NaB3O5 (P21/c): theory against experiment

Volume
- expt.: 11.12 Å³/atom (diffraction)
- calculated, LDA: 10.61 Å³/atom
- calculated, optB88-vdW: 11.08 Å³/atom
- calculated, r2SCAN: 11.01 Å³/atom
- calculated, vdW-DF2: 11.47 Å³/atom
- calculated, BEEF-vdW: 11.51 Å³/atom
- calculated, PBEsol: 11.22 Å³/atom
- calculated, r²SCANh: 10.99 Å³/atom
- calculated, HSEsol: 10.98 Å³/atom
- calculated, HSE06: 11.13 Å³/atom
- calculated, vdW-DF-cx: 11.2 Å³/atom
- calculated, revPBE: 12.11 Å³/atom
- calculated, PBE+D3: 11.22 Å³/atom
- calculated, BLYP: 11.89 Å³/atom
- calculated, revPBE+D3: 11.29 Å³/atom

Formation energy
- expt.: -2299.1 kJ/mol, or -2.6476 eV/atom (formation enthalpy, monoclinic, 298 K)
- calculated, SCAN: -2.581 eV/atom
- calculated, PBE: -2.389 eV/atom
- calculated, r²SCAN0: -2.605 eV/atom
- calculated, BEEF-vdW, with its ensemble's spread: -2.379 eV/atom
- calculated, LDA: -2.664 eV/atom
- calculated, optB88-vdW: -2.564 eV/atom
- calculated, PBEsol: -2.443 eV/atom
- calculated, BEEF-vdW: -2.379 eV/atom
- calculated, HSE06: -2.493 eV/atom
- calculated, r²SCAN+D3: -2.565 eV/atom
- calculated, PBE0: -2.49 eV/atom
- calculated, rev-vdW-DF2: -2.485 eV/atom
- calculated, r2SCAN: -2.554 eV/atom
- calculated, B3LYP: -2.62 eV/atom